{"formula": "Pt6AgAu", "sg": "P4/mmm, no. 123", "xc": "r2SCAN-L", "atomic volume [Å³ per atom]": 16.1}
{"formula": "Cs2AgAuS2", "sg": "Pmma, no. 51", "xc": "PET-MAD-S 1.6 (machine-learned potential)", "atomic volume [Å³ per atom]": 29.3}
{"formula": "CaAgSb", "sg": "Pnma, no. 62", "xc": "DFT (PBEsol)", "atomic volume [Å³ per atom]": 23.9, "experimental value": "volume 24.75 Å³/atom (diffraction)"}
{"formula": "C5H5FIN", "sg": "P21/m, no. 11", "case": "under an applied pressure of 3 GPa", "xc": "PET-OMAD-S+D3(BJ) (machine-learned potential)", "atomic volume [Å³ per atom]": 10.5}
{"formula": "Ti5Pb", "sg": "Cmmm, no. 65", "case": "(001) biaxial strain, ε = +0.5%", "xc": "r2SCAN meta-GGA", "atomic volume [Å³ per atom]": 18.3}
{"formula": "ordered Hg0.25Zn0.75S", "sg": "P-43m, no. 215", "case": "atomic ordering with P-43m symmetry", "xc": "HSE06 hybrid DFT", "atomic volume [Å³ per atom]": 21.3}
{"formula": "UAs (uranium monoarsenide)", "sg": "Fm-3m, no. 225", "xc": "HSE06 hybrid DFT", "remark": "doubtful", "atomic volume [Å³ per atom]": 26.7, "experimental value": "volume 23.96 Å³/atom (diffraction)"}
{"formula": "VMn3Se6", "sg": "R-3, no. 148", "case": "(0001) biaxial strain, ε = +0.8%", "xc": "r2SCAN meta-GGA", "atomic volume [Å³ per atom]": 21.1}
{"formula": "Co4PtNi3", "sg": "C2/m, no. 12", "case": "(100) biaxial strain, ε = -0.75%", "xc": "MACE-MPA-0 (machine-learned potential)", "atomic volume [Å³ per atom]": 11.6}
{"formula": "Bi2RuAlO6", "sg": "R-3, no. 148", "case": "(0001) biaxial strain, ε = +1.5%", "xc": "r2SCAN meta-GGA", "atomic volume [Å³ per atom]": 11.9}
{"formula": "AgNaIn2Te4", "sg": "Amm2, no. 38", "xc": "DFT (PBEsol)", "atomic volume [Å³ per atom]": 34.7}
{"formula": "Ag2HgSnSTe3", "sg": "Cm, no. 8", "case": "(010) biaxial strain, ε = -1.6%", "xc": "DFT (PBEsol)", "atomic volume [Å³ per atom]": 29.8}
{"formula": "HfZrC2", "sg": "P63/mmc", "xc": "SOGGA", "atomic volume [Å³ per atom]": 12.4}
{"formula": "Ca4NiO6", "sg": "R-3c, no. 167", "xc": "r2SCAN meta-GGA", "atomic volume [Å³ per atom]": 12.1}
{"formula": "ZnPb4Se4Te", "sg": "I4mm, no. 107", "xc": "DFT (PBEsol)", "atomic volume [Å³ per atom]": 27.9}
{"formula": "ordered SrAgP0.5Sb0.5", "sg": "P-6m2, no. 187", "xc": "PET-OMAD-S (machine-learned potential)", "atomic volume [Å³ per atom]": 25.1}